ZrCo2Si2 (#139) | DFT-PBEsol | unit cell dimension a 3.705 Å | unit-cell parameter c 9.581 Å | crystal density 6.698 g/cm³ | avg. NN distance rNN 2.350 Å
aragonite-type neodymium orthoborate, at 3 GPa | DFT-PBEsol | unit cell dimension a 5.562 Å | b 4.997 Å | unit-cell parameter c 7.985 Å | crystal density 6.076 g/cm³ | avg. NN distance rNN 1.566 Å | average of the 9 shortest interatomic distances from the Nd site 2.498 Å [measured: NdBO3 (Pnma): a = 5.735, b = 5.056, c = 8.092 Å (diffraction, on the paper's own axes)]
Ga6N3P2As (P3m1), +1.2% biaxial strain in the (0001) plane | DFT-r2SCAN | unit cell dimension a 3.586 Å | unit-cell parameter c 17.51 Å | crystal density 5.086 g/cm³ | avg. NN distance rNN 2.095 Å | shortest center-to-vertex distance in the As coordination polyhedron 2.340 Å | first-shell As bond distance (max.) 2.458 Å
Sc3LuLa4O12 (#2) | DFT-r2SCAN | unit cell dimension a 5.716 Å | b 5.866 Å | unit-cell parameter c 8.183 Å | crystal density 6.400 g/cm³ | avg. NN distance rNN 2.167 Å | shortest center-to-vertex distance in the Sc coordination polyhedron 2.095 Å
Ru2BaSrO6 (#123), -1.5% biaxial strain in the (001) plane | DFT-PBEsol | unit cell dimension a 3.888 Å | unit-cell parameter c 7.985 Å | crystal density 7.197 g/cm³ | avg. NN distance rNN 2.115 Å | shortest center-to-vertex distance in the Sr coordination polyhedron 2.741 Å | first-shell Sr bond distance (max.) 2.749 Å
In4Ag3 (#139), +1.5% biaxial strain in the (001) plane | DFT (LDA) | unit cell dimension a 3.125 Å | unit-cell parameter c 28.84 Å | crystal density 9.231 g/cm³ | avg. NN distance rNN 2.955 Å | shortest center-to-vertex distance in the Ag coordination polyhedron 2.944 Å | first-shell Ag bond distance (max.) 3.125 Å
NiLaSi (#109), -4.5% biaxial strain in the (001) plane | DFT-r2SCAN | unit cell dimension a 4.000 Å | unit-cell parameter c 14.63 Å | crystal density 6.406 g/cm³ | avg. NN distance rNN 2.590 Å | shortest center-to-vertex distance in the Si coordination polyhedron 2.354 Å | first-shell Si bond distance (max.) 2.416 Å [measured: unstrained NiLaSi (I41md): a = 4.178, c = 14.066 Å (powder XRD)]
AlScN2 (#156), at 3 GPa | DFT-PBE | unit cell dimension a 3.322 Å | unit-cell parameter c 5.152 Å | crystal density 3.371 g/cm³ | avg. NN distance rNN 1.942 Å